Computed values

Ag2TiGaO4 [C2/m] was studied in MACE-MPA-0 (machine-learned potential), where its cell volume per atom equals 12.6 Å³ per atom.
Within DFT (r2SCAN), La4IrSeS2 [P2/m] (-2.4% [001] uniaxial strain) is found to have a cell volume per atom of 26.7 Å³ per atom.
Cd2In3MnS8 [R-3m] was studied in DFT (r2SCAN), where its cell volume per atom equals 22.5 Å³ per atom.
Sr2CuO2I [R-3m] was studied in DFT (LDA), where its cell volume per atom equals 22.5 Å³ per atom.
Within PET-OMat-S (machine-learned potential), Mo2Co3Si [P63/mmc] is found to have a cell volume per atom of 12.0 Å³ per atom.
When WO2 (P21/c) is measured, the volume is 11.09 Å³/atom (diffraction). Within optB88-vdW, rutile WO2 [P42/mnm] is found to have a cell volume per atom of 11.3 Å³ per atom.
CaLaGaGe [Amm2] was studied in vdW-DF3-opt1, where its cell volume per atom equals 25.5 Å³ per atom.
Zr2TiVS8 [P-3m1] (at 2 GPa) was studied in BEEF-vdW, where its cell volume per atom equals 20.4 Å³ per atom.
PbMn2STe2 [Imm2] was studied in PET-OMat-S (machine-learned potential) (remark: not the ground state), where its cell volume per atom equals 32.6 Å³ per atom.
Experiment gives CO2 (Pa-3) a volume of 14.82 Å³/atom (150 K, diffraction). Within HSE06+D3, CO2 [P4_2/mnm] (remark: doubtful: two programs disagree under rVV10) is found to have a cell volume per atom of 15.1 Å³ per atom.
Within DFT (r2SCAN), Cd2LaRh [Cmcm] is found to have a cell volume per atom of 22.7 Å³ per atom.
LiTaPt2 [P4/mmm] was studied in DFT (r2SCAN), where its cell volume per atom equals 14.6 Å³ per atom.
Within vdW-DF2, CdSr2MnO5 [Immm] (remark: not the ground state) is found to have a cell volume per atom of 14.7 Å³ per atom.
Within MACE-MPA-0 (machine-learned potential), Nb10Mo [C2/m] is found to have a cell volume per atom of 17.9 Å³ per atom.
Within hybrid DFT (HSE06), Zr4PbSiN2 [P2/m] is found to have a cell volume per atom of 16.7 Å³ per atom.
Within DFT (LDA), CrAuSe4 [P2/m] (spin-parallel state) is found to have a cell volume per atom of 20.6 Å³ per atom.
WAl5 [R32] (-1% biaxial strain in the (10-10) plane) was studied in hybrid DFT (HSE06), where its cell volume per atom equals 15.0 Å³ per atom.
As measured, In2Te3 (F-43m) has a volume of 35.18 Å³/atom (diffraction). Within DFT (LDA), Bi2Te3-type In2Te3 is found to have a cell volume per atom of 29.1 Å³ per atom.
Y2SiSe [R-3m] was studied in HSEsol+SOC, where its cell volume per atom equals 24.0 Å³ per atom.
Within PBEsol+D3, CsAgGeF6 [P312] is found to have a cell volume per atom of 18.7 Å³ per atom.
Within rev-vdW-DF2, ordered Sn0.5Ge0.5S0.5Se1.5 [P2_1/m] is found to have a cell volume per atom of 23.9 Å³ per atom.
Experimentally, Cu3Sn (Pmmn) has a volume of 14.05 Å³/atom (diffraction). Within MACE-MPA-0 (machine-learned potential), Cu3Ti-type Cu3Sn is found to have a cell volume per atom of 14.4 Å³ per atom.
Within DFT (r2SCAN), Hf3Ga2 [P4/mbm] ((001) plane strained biaxially by +3%) is found to have a cell volume per atom of 19.3 Å³ per atom.
Within PET-OMat-S (machine-learned potential), W3Ta2TiAl2 [Pm] is found to have a cell volume per atom of 16.4 Å³ per atom.
In experiments on unstrained MoNi4 (I4/m), the volume is 11.66 Å³/atom (diffraction). D1a MoNi4 (-0.75% [110] uniaxial strain) was studied in DFT (r2SCAN), where its cell volume per atom equals 11.3 Å³ per atom.
Within hybrid DFT (HSE06), ScAuSnS4 [Imma] is found to have a cell volume per atom of 21.9 Å³ per atom.
Within DFT-PBEsol, SrCd2P2 [P-3m1] is found to have a cell volume per atom of 23.2 Å³ per atom.
Within PET-OMat-S (machine-learned potential), V5W2 [I4/mmm] is found to have a cell volume per atom of 14.3 Å³ per atom.
Within DFT (r2SCAN), Ca2RuZnO6 [I4/m] is found to have a cell volume per atom of 11.4 Å³ per atom.
Within DFT (r2SCAN), Fe3Ni5 [R-3m] (at 2.5 GPa) is found to have a cell volume per atom of 10.9 Å³ per atom.
NbMoSe4 [P-3m1] was studied in rev-vdW-DF2, where its cell volume per atom equals 21.2 Å³ per atom.
Within DFT (LDA), Cd4MnPd5 [P4/mmm] (FM ordering) is found to have a cell volume per atom of 15.5 Å³ per atom.